hexagonal ZnTe (space group P63mc), at a pressure of 2 GPa by HSE06@PBE => computed energy band gap 2.43 eV; vs measured: ZnTe (zinc blende, F-43m) at ambient pressure: band gap 2.25 eV
orthorhombic HfZrN (space group Cmmm) by WC => density of states within about 0.2 eV of the Fermi energy 0.467 states/eV per atom
tetragonal In3AlP4 (space group I-42m) by HSE03 (remark: doubtful: it includes the strain energy of another functional's geometry) => energy relative to the P-4m2 ordering -6.956 meV per atom
orthorhombic VNbO4 (space group Cmmm), biaxial ε_∥ = +3%, (001) plane by r2SCAN meta-GGA => density of states within about 0.2 eV of the Fermi energy 0.321 states/eV per atom, spin polarization near E_F 93.19 %, highest spin moment of any atom 1.787 μ_B, strain energy per atom 24.86 meV per atom, average in-plane stress (σ_xx + σ_yy)/2 (tensile > 0) 10.85 GPa
monoclinic AuCuSn2 (space group C2/m), -3% axial strain along [001] at fixed cross-section by DFT (PBEsol) => computed energy band gap 0.00 eV
cubic ZrO2, at a pressure of 5 GPa by SevenNet-0 (machine-learned potential) => mean atomic volume 11.1 Å³/atom; vs measured: ZrO2 (Fm-3m) at ambient pressure: volume 11.34 Å³/atom (diffraction)
rhombohedral Ge3C (space group R3m), at a pressure of 12 GPa by DFT (PBE) => lattice constant a 3.492 Å, length of lattice vector c 17.98 Å, theoretical density 6.032 g/cc, nearest-neighbor distance averaged over all atoms 2.078 Å, shortest C–neighbor distance in the first coordination shell 1.964 Å, distance from C to its farthest first-shell neighbor 2.091 Å
monoclinic WMoTe4 (space group Pm), biaxial ε_∥ = +3%, (001) plane by DFT (PBE) => density of states within about 0.4 eV of the Fermi energy 0.364 states/eV per atom
tetragonal Th2Zn (space group I4/mcm) by r2SCAN meta-GGA => minimum optical phonon frequency ω_min at the Γ point (imaginary modes negative) 48.23 cm^-1
orthorhombic HfZrGe2O8 (space group Pmmm) by r2SCAN meta-GGA => E_f -2.63 eV atom⁻¹
tetragonal Al2AsSb (space group P-4m2), under biaxial strain of +3% in the (001) plane, other dimensions fixed by PW91+SOC => computed smallest direct gap 0.502 eV
rhombohedral PbZnS2 (space group R-3m) by DFT (PBE) (remark: doubtful: the gap is so narrow that the bands may be inverted) => hole effective mass (harmonic mean over directions) 0.298 m_0
orthorhombic NaLiMg2F6 (space group Amm2) by DFT-LDA => mean atomic volume 10.0 Å³/atom
YScCl6 (space group R3) by revPBE (remark: doubtful: it includes the strain energy of another functional's geometry) => E_f -2.27 eV atom⁻¹
orthorhombic BaHfV2O7 (space group Imma) by PET-OMat-S (machine-learned potential) => mean atomic volume 12.6 Å³/atom
ZnSnPAs (space group I212121) by DFT (PBEsol) => electron effective mass m* 0.03 m_0
tetragonal MgScGaC2 (space group P-4m2) by SevenNet-0 (machine-learned potential) => minimum optical phonon frequency ω_min at the Γ point (imaginary modes negative) 90.76 cm^-1
rhombohedral Cr2Se3 (space group R-3) by r2SCAN meta-GGA => magnetic moment per atom 0.00 Bohr magnetons per atom
Pb3HfSn2O9 (space group Cmmm), on the lattice of Pb3HfTi2O9 by DFT (PBE) => computed energy band gap 2.74 eV
cubic Nb3Si (space group Pm-3m) by DFT (PBE) => mean atomic volume 16.8 Å³/atom; vs measured: volume 18.79 Å³/atom (diffraction)
monoclinic CuMn2AsSe4 (space group Cm), under biaxial strain of +2% in the (001) plane, other dimensions fixed by DFT (PBEsol) => highest spin moment of any atom 3.954 μ_B, strain energy per atom 5.721 meV per atom, average in-plane stress (σ_xx + σ_yy)/2 (tensile > 0) 2.093 GPa
rhombohedral Ti3AlO6 (space group R3) by rSCAN (remark: doubtful: it includes the strain energy of another functional's geometry) => E_f -3.19 eV atom⁻¹
AuSn2Sb2 (space group C222), -1.5% uniaxial strain along [100] by PET-OMat-S (machine-learned potential) => mean atomic volume 26.7 Å³/atom
orthorhombic Fe4Co (space group Fmmm), uniaxial strain ε = +1.5% along [100] by DFT (PBEsol) => mean atomic volume 11.0 Å³/atom